Calculated properties

crystal, space group, system, functional, remark, result, experimental value
TaTi3Si4, Pmmm, +3% biaxial strain in the (001) plane, DFT (PBEsol), -, calculated energy band gap 0.0 eV, -
MoSeTe, P63mc, at 8 GPa, GW (G0W0@LDA), "doubtful: the step to a band edge, which was taken from another method's bands, may not hold here", calculated energy band gap 0.0 eV, -
BaSrTi2O6, I4mm, -1% uniaxial strain along [100], DFT (PBEsol), -, CBM effective mass 0.57 mₑ, -
FeZn3Ni3Ge, P4mm, on the lattice of FeCo3Ni3Ge, DFT (PBEsol), -, calculated energy band gap 0.0 eV, -
LuGdO3, P3m1, -, DFT (PBEsol), -, heat of formation -3.6 eV per atom, -
CuHFCl, R3m, -1% biaxial strain in the (0001) plane, DFT-LDA, -, CBM effective mass 0.35 mₑ, -
CsCl-type MgAg, -, +0.75% biaxial strain in the (111) plane, SevenNet-0 (machine-learned potential), -, volume 19 Å3/atom, unstrained MgAg (Pm-3m): volume = 18.00 Å³/atom (diffraction)
Cd3In2GeO8, Cm, -, DFT (PBE), -, shortest center-to-vertex distance in the O coordination polyhedron 1.796 angstrom; longest O–neighbour distance in the first coordination sphere 2.286 angstrom, -
ordered ZnS0.6Se0.4, R3m, -1.2% uniaxial strain along [1-100], DFT-LDA, -, strain averaged over the two transverse directions 0.366 %, -
L12 Fe3Ni, Pm-3m, -, DFT (PBEsol), -, "elastic modulus C12 147.1 GPa; elastic modulus C44 153.5 GPa; largest local magnetic moment (spin contribution) 1.814 Bohr magnetons; νH 0.269; speed of sound (longitudinal, polycrystalline) 5.928 km s⁻¹; isotropic aggregate VS 3.333 km s⁻¹", -
SrNiSi2O6, C2/c, -, DFT (PBE), -, average distance from the Sr site to its 8 nearest neighbors 2.622 angstrom, -
cubic BaZrO3, Pm-3m, -2.25% biaxial strain in the (001) plane, HSE06@PBE, -, calculated lowest direct bandgap 5.223 eV, "unstrained BaZrO3 (cubic perovskite, Pm-3m): smallest direct gap = 4.86 eV (UV-visible transmittance)"
ScCu2InO4, C2/m, -, PBE+U, doubtful, orientationally averaged effective hole mass (harmonic average) 3.279 mₑ, -
ScInAlN3, P3m1, +1% biaxial strain in the (0001) plane, r²SCANh, -, calculated lowest direct bandgap 3.546 eV, -
HfMo, P-6m2, on the lattice of HfV, DFT (PBEsol), -, electronic DOS in a window of about ±0.2 eV centered on the Fermi energy 1.261 states/eV per atom; average electron speed at the Fermi level 3.403 10⁵ m/s, -
CaSrZr2O6, P4/mmm, -, DFT (PBEsol), -, ρ_calc 4.831 g/cc; average distance from each atom to its closest neighbor 2.228 angstrom; a 5.823 angstrom; cell length c 4.117 angstrom; average distance from the Zr site to its 6 nearest neighbors 2.059 angstrom, -
CdHgZn3Te5, Cm, Cm order with 67% unlike pairs, DFT (PBEsol), -, ρ_calc 6.316 g/cc; average distance from each atom to its closest neighbor 2.660 angstrom; a 7.637 angstrom; lattice constant b 21.98 angstrom; cell length c 7.637 angstrom; lattice angle β of the conventional cell 109.8 degrees, -
LiCuB2Si2, P-3m1, -, DFT (PBEsol), -, heat of formation 0.1 eV per atom, -
chrysoberyl-type BeCr2O4, -, -, r2SCAN meta-GGA, -, magnetization M 0.9 Bohr magnetons per atom, -
Li2TiMoO6, R-3, -, DFT-LDA, -, calculated lowest direct bandgap 1.889 eV, -
Mn3Fe3Zr2N2, P-4m2, -, r2SCAN meta-GGA, -, electronic DOS in a window of about ±0.2 eV centered on the Fermi energy 0.446 states/eV per atom, -
InGaAl2P4, Pm, -, DFT-LDA, -, volume 21 Å3/atom, -
BaPbHf2O6, P4/mmm, -, DFT-LDA, -, calculated lowest direct bandgap 3.600 eV, -
Zn2NBr, -, "sheet, -1% biaxial strain in its plane", DFT-LDA, -, IP 4.0 eV, -
HfNb2N3, P4/mmm, at 1.5 GPa, PET-OMAD-S (machine-learned potential), -, volume 11 Å3/atom, -
ordered W0.75Mo0.25O3, I4mm, at 4 GPa, DFT (PBEsol), doubtful, orientationally averaged effective hole mass (harmonic average) 1.630 mₑ, -
hexagonal ZrP, P63/mmc, -, DFT (PBEsol), -, volume 18 Å3/atom, ZrP (Fm-3m): volume = 18.30 Å³/atom (diffraction)
In3Ga2AlN6, Cm, -, PET-MAD-S 1.6 (machine-learned potential), -, volume 13 Å3/atom, -
BaMg2P2, P-3m1, "+2.25% biaxial strain in the (0001) plane, other dimensions held", DFT (PBEsol), -, "frequency of the lowest Γ-point optical mode (negative values denote imaginary frequencies) 100.8 cm^-1; orientationally averaged electronic relative permittivity εr,∞ 8.504; zero-frequency electronic refractive index (directional average) 2.916", -
NbWS2Te2, -, isolated sheet, DFT (PBEsol), doubtful, work function φ 5.6 eV, -
Re3O4, R-3m, at 9 GPa, DFT (PBEsol), -, calculated energy band gap 0.0 eV, -
1T-HfSe2, P-3m1, -, r²SCAN+D3(BJ), -, volume 25 Å3/atom, -